Computed values

MnFe3Pd2Ni2 (space group P4mm) by PET-OMat-S (machine-learned potential) -> average volume per atom 12.8 A^3/atom
TaW3S2Se6 (space group Pm), +1.5% uniaxial strain along [001], other dimensions held by r²SCAN -> DOS within ~0.4 eV of E$_{F}$ 0.236 states/eV per atom
ordered Zr$_{0.25}$Ti$_{0.75}$Si (space group Cc), under biaxial strain of +0.75% in the (001) plane by PBE -> average volume per atom 15.9 A^3/atom
3C-aluminum nitride by PBE (remark: without LO-TO splitting) -> top zone-centre optical mode 637 cm-1; vs observed: AlN (F-43m): highest zone-centre phonon = 646 cm⁻¹ (film, infrared spectroscopic ellipsometry)
Ga2 In1 N3 (space group I$\bar{4}$m2) by r²SCAN -> hole effective mass m$_{h}$* harmonically averaged over directions 0.262 m_e
Al4 S1 Se1 Te2 (space group P3m1), at 1 GPa by PET-OMat-S+D3(BJ) (machine-learned potential) -> average volume per atom 25.7 A^3/atom
InSe (space group R3m), -0.75% biaxial strain in the (0001) plane by CHGNet 0.3.0+D3(BJ) (machine-learned potential) -> elastic strain energy 0.339 meV/atom, avg. in-plane stress (+ = tension) -0.241 GPa
Sn3GeO8 (space group Cmmm), -1% uniaxial strain along [010] by PBEsol -> a-axis length 6.604 Å, b lattice parameter 6.573 Å, cell parameter along the c axis 6.300 Å, D$_{calc}$ 6.761 g/cm³, average nearest-neighbor distance 1.971 Å, d$_{min}$(Sn–first shell) 2.030 Å
orthorhombic molybdenum digermanide, uniaxial strain ∥ [100]: +3.6%, transverse dimensions constant by PBE -> calculated band-gap energy 0.00 eV; vs observed: unstrained MoGe2 (phase not stated): band gap = 0 eV (metallic, no gap)
Ge1 Hf1 O7 Sc2 (space group Cmc2$_{1}$) by PBE -> average volume per atom 12.1 A^3/atom
Pd1 Ru1 (space group Pm$\bar{3}$m) by r²SCAN -> D$_{calc}$ 11.93 g/cm³, average nearest-neighbor distance 2.657 Å, a-axis length 3.069 Å, d$_{min}$(Ru–any atom) 2.657 Å
Au2 Sc1 (space group I4/mmm) by PBE -> DOS within ~0.2 eV of E$_{F}$ 0.366 states/eV per atom, Fermi-surface average of v$_{F}$ 5.694 10⁵ m/s
tin monoxide (space group Cmc2$_{1}$), at 1.5 GPa by MACE-MPA-0+D3(BJ) (machine-learned potential) (remark: doubtful: it relaxed to a cell whose proportions differ from the given one's by over 8%) -> average volume per atom 17.3 A^3/atom; vs observed: SnO (Cmc21) at ambient pressure: volume = 19.88 Å³/atom (diffraction)
Cu2 Ni1 (space group Fm$\bar{3}$m) by r²SCAN -> average volume per atom 13.2 A^3/atom
Al3 Cu1 Ni1 (space group P3m1), +3.6% [1$\bar{1}$00]/[0001] shear strain by PBE -> DOS within ~0.2 eV of E$_{F}$ 0.201 states/eV per atom, elastic strain energy 4.675 meV/atom, shear stress τ 2.954 GPa
FeTaO4 (space group I41md) by PBE+U -> net magnetization 0.00 μ_B/atom
Al2 In1 O6 Sc1 (space group P$\bar{3}$m1) by PBEsol -> lowest q = 0 optical phonon frequency ν$_{opt}$ (minus sign if imaginary) 109.5 cm-1, average ε$_{∞}$ 4.027, long-wavelength refractive index n$_{∞}$ averaged over polarisation directions 2.007, birefringence Δn (n$_{e}$ − n$_{o}$) -0.068
ordered Ga$_{0.75}$Al$_{0.25}$Sb (space group P3m1) by PBEsol -> average volume per atom 29.2 A^3/atom
silver fluoride (space group Pm$\bar{3}$m), +2% equibiaxial strain in (001), other strain components zero by SCAN -> elastic strain energy 4.922 meV/atom, avg. in-plane stress (+ = tension) 4.088 GPa
wurtzite indium phosphide (space group P6$_{3}$mc) by PBE -> average volume per atom 26.4 A^3/atom; vs observed: InP (F-43m): volume = 25.41 Å³/atom (diffraction)
Hf1 S2 Se2 Sn1, nanosheet, biaxially strained in plane by +6% by HSE06 -> valence band maximum below the vacuum level 6.81 eV
L21 MnCo$_{2}$Si by PBEsol (remark: without LO-TO splitting) -> top zone-centre optical mode 327 cm-1
ordered PtGe$_{0.5}$Si$_{0.5}$ (space group Pmma), under biaxial strain of -2% in the (001) plane by r²SCAN -> DOS within ~0.2 eV of E$_{F}$ 0.148 states/eV per atom, avg. in-plane stress (+ = tension) -5.579 GPa
ZnTlScO4 (space group R3m) by PW91 -> enthalpy of formation -2.04 eV per atom
layered lithium cobalt oxide, uniaxial strain ∥ [0001]: +4.5%, transverse dimensions constant by PBEsol (remark: without LO-TO splitting) -> top zone-centre optical mode 567 cm-1; vs observed: unstrained LiCoO2 (rhombohedral layered, R-3m): highest zone-centre phonon = 595 cm⁻¹ (Raman spectroscopy)
Ag2 Ni1 Sn1 (space group Pm), under biaxial strain of +0.75% in the (001) plane by r²SCAN -> average volume per atom 16.9 A^3/atom
Nb2 Se7 Te1 W2 (space group Cm), +3% equibiaxial strain in (100), other strain components zero by GFN1-xTB (tight binding) -> DOS within ~0.4 eV of E$_{F}$ 0.561 states/eV per atom, elastic strain energy 13.24 meV/atom, avg. in-plane stress (+ = tension) 3.465 GPa
K2LiScCl6 (space group Fm-3m) by PBEsol -> calculated band-gap energy 3.70 eV
C2 Mn5 Sc1 Sn2 (space group I4/mmm), under biaxial strain of -1.5% in the (110) plane by MACE-MPA-0 (machine-learned potential) -> elastic strain energy 4.059 meV/atom, avg. in-plane stress (+ = tension) -3.387 GPa
Al1 Pd1 Sc1 Zn1 (space group F$\bar{4}$3m) by PBE -> a-axis length 6.398 Å, D$_{calc}$ 6.182 g/cm³, average nearest-neighbor distance 2.770 Å
calcite-type strontium carbonate, under uniaxial strain of +1.5% in the [1$\bar{1}$00] direction by r²SCAN -> a-axis length 5.272 Å, cell parameter along the c axis 18.26 Å, D$_{calc}$ 3.383 g/cm³, average nearest-neighbor distance 1.539 Å, d$_{min}$(C–first shell) 1.293 Å, distance from carbon to the furthest atom in its first coordination sphere 1.293 Å; vs observed: unstrained SrCO3 (strontianite, Pnma): density = 3.7 g/cm³ (298 K)
alumina (space group R3m) by PBEsol -> B$_{0}$ 223 GPa; vs observed: Al2O3 (phase not stated): bulk modulus = 254 GPa (298 K, adiabatic)